{"formula": "HfCuNaSe₃", "sg": "Cmcm, No. 63", "xc": "DD-r²SCANH with spin-orbit coupling", "theoretical VBM–CBM gap [eV]": 1.2, "experiment": "HfCuNaSe3 (P21/m): band gap = 1.3 eV (powder, diffuse reflectance)"}